DFT results

With r²SCAN+rVV10, we obtain for stibnite Sb₂S₃ (T/K = 300) a lattice thermal conductivity of 1.5 W/(m K), an isotopically pure lattice thermal conductivity of 1.5 W/(m K), a lattice thermal conductivity in 100 nm grains of 1.2 W/(m K), a lattice thermal diffusivity of 0.93 mm²/s, an isochoric heat capacity of 1.56 MJ/(m³ K) and a heat capacity weighted anharmonic linewidth percent of frequency of 5.9. Experimentally, it has a thermal conductivity of 1.3 W/(m K) (300 K).

Calculations on ThCaK₂Se₄ in P2/m, #10 (T/K = 300) with r²SCAN+rVV10 yield a lattice thermal conductivity (a) of 2.4 W/(m K), a lattice thermal conductivity (b) of 3.9 W/(m K) and a lattice thermal conductivity (c) of 1.8 W/(m K).

Calculations on Al₂MnTe₄ in I-42m, #121 (T/K = 600) with r²SCAN+rVV10 yield a lattice thermal conductivity of 3.0 W/(m K), an isotopically pure lattice thermal conductivity of 3.0 W/(m K), a lattice thermal conductivity in 100 nm grains of 2.1 W/(m K), a lattice thermal diffusivity of 2.3 mm²/s, an isochoric heat capacity of 1.30 MJ/(m³ K) and a heat capacity weighted anharmonic linewidth percent of frequency of 2.0.

With r²SCAN+rVV10, we obtain for ZnIn2Te2S2 in P1 (at 600 K) a lattice thermal conductivity of 2.5 W/(m K), an isotopically pure lattice thermal conductivity of 2.5 W/(m K), a lattice thermal conductivity in 100 nm grains of 1.6 W/(m K), a lattice thermal diffusivity of 1.7 mm²/s, an isochoric heat capacity of 1.43 MJ/(m³ K) and a heat capacity weighted anharmonic linewidth percent of frequency of 4.0.